Computed values

InGa₃O₆ in R3, no. 146, (0001) in-plane biaxial strain of +3% by LDA -> computed min. direct gap 2.078 eV [experiment: In0.5Ga1.5O3 (alloy, monoclinic beta-Ga2O3 type (dominant), C2/m): band gap = 4.55 eV (film)]
BiSbNb₂Cl₁₆ in C2, no. 5, ε = +3% along [010], all other strain components zero by PBE+D3(BJ) -> computed min. direct gap 1.632 eV
Ru₄GeSi₃ in R3, no. 146, (0001) in-plane biaxial strain of -1.5% by HSE (remark: doubtful) -> computed min. direct gap 0.645 eV
BiGaO₃ in R3̄, no. 148 by revPBE (remark: doubtful: it relaxed to a cell whose proportions differ from the given one's by over 8%) -> computed min. direct gap 2.486 eV
MoSSe, sheet by HSE06@PBE -> computed min. direct gap 2.263 eV
Mg₂CdZn₃O₆ in P3m1, no. 156 by HSE06@PBE -> computed min. direct gap 1.921 eV
Al₃TaO₇ in Cmmm, no. 65 by HSE06@PBE -> computed min. direct gap 3.164 eV
potassium lead chloride in I4/mcm, no. 140, under 3 GPa pressure by PW91 -> computed min. direct gap 3.599 eV [experiment: KPb2Cl5 (monoclinic, P21/c) at ambient pressure: band gap = 4.79 eV]
copper tungsten sulfide, nanosheet, biaxial in-plane strain ε = +1% by HSE -> computed min. direct gap 2.750 eV
ZrHfO₄ in P4/mmm, no. 123 by GW (G₀W₀@LDA) -> computed min. direct gap 5.055 eV
Ga₅P₂AsSb₂ in Cm, no. 8 by HSE06@PBE -> computed min. direct gap 1.094 eV
InGaP₂ in Pmn2₁, no. 31, -2.25% (001) biaxial strain, out-of-plane dimension fixed by HSE06@PBE -> computed min. direct gap 1.829 eV [experiment: unstrained Ga0.5In0.5P (alloy, F-43m): band gap = 1.85 eV (direct)]
ZrSn₃S₈ in R3̄m, no. 166, under uniaxial strain of -3% in the [0001] direction by GLLB-SC -> computed min. direct gap 1.642 eV
HfSSe in R3m, no. 160, ε = +2.4% along [11̄00], all other strain components zero by PBE+D3(BJ) (remark: doubtful: the gap is so narrow that the bands may be crossed or inverted) -> computed min. direct gap 0.926 eV
thortveitite-type magnesium pyroarsenate, (001) in-plane biaxial strain of -1% by PBE0@PBE -> computed min. direct gap 5.735 eV
K2SbNbO6 in P4/mmm, at 10 GPa by GGA-PBEsol -> computed min. direct gap 1.938 eV
diamond (carbon), (111) in-plane biaxial strain of +1.5% by GGA-PBEsol -> computed min. direct gap 5.315 eV [experiment: unstrained C (diamond, Fd-3m): smallest direct gap = 7.3 eV]
LiBiSeTe in Pmn2₁, no. 31, ε = +3% along [001], all other strain components zero by GLLB-SC -> computed min. direct gap 1.912 eV
Mg2SnGeN4 in Pc, -0.75% biaxial strain in the (100) plane by GGA-PBE -> computed min. direct gap 1.722 eV
InAlO₃ in R32, no. 155, (112̄0) in-plane biaxial strain of -2.25% by GGA-PBE -> computed min. direct gap 2.663 eV
Y₂ScGaN₄ in R3m, no. 160 by HSE -> computed min. direct gap 2.401 eV
In₃Al₂P₂As₃ in R3m, no. 160, constrained to the In₃Ga₂P₂As₃ lattice by rSCAN -> computed min. direct gap 1.028 eV
cesium hexafluorotitanate in P3̄m1, no. 164, under uniaxial strain of -2.4% in the [11̄00] direction by r²SCAN -> computed min. direct gap 5.498 eV
rutile titanium dioxide, under uniaxial strain of +1% in the [001] direction by r²SCAN -> computed min. direct gap 2.354 eV [experiment: unstrained TiO2 (rutile, P42/mnm): smallest direct gap = 3.2 eV]
thenardite (Na2SO4) in Fddd by HSE -> computed min. direct gap 7.028 eV
GeSi7 in Pm, +2.4% uniaxial strain along [001] by rSCAN -> computed min. direct gap 0.678 eV
LaYAl₂O₆ in Imm2, no. 44, under uniaxial strain of -4.5% in the [001] direction by GGA-PBEsol -> computed min. direct gap 4.238 eV
Ba₂TiSnO₆ in P4mm, no. 99, (001) in-plane biaxial strain of +2% by HSE -> computed min. direct gap 3.907 eV
SnGeBi4Te8, sheet, +1% uniaxial strain along a shortest lattice vector by HSE -> computed min. direct gap 1.295 eV
Pb₃ZrTi₂O₉ in Pmm2, no. 25, (001) in-plane biaxial strain of -1% by GGA-PBE (remark: doubtful: it relaxed to a cell whose proportions differ from the given one's by over 8%) -> computed min. direct gap 2.394 eV
SnSi3 in R3m, +0.75% biaxial strain in the (0001) plane by HSE -> computed min. direct gap 0.572 eV
GeZrO₄ in Cmmm, no. 65 by LDA -> computed min. direct gap 1.378 eV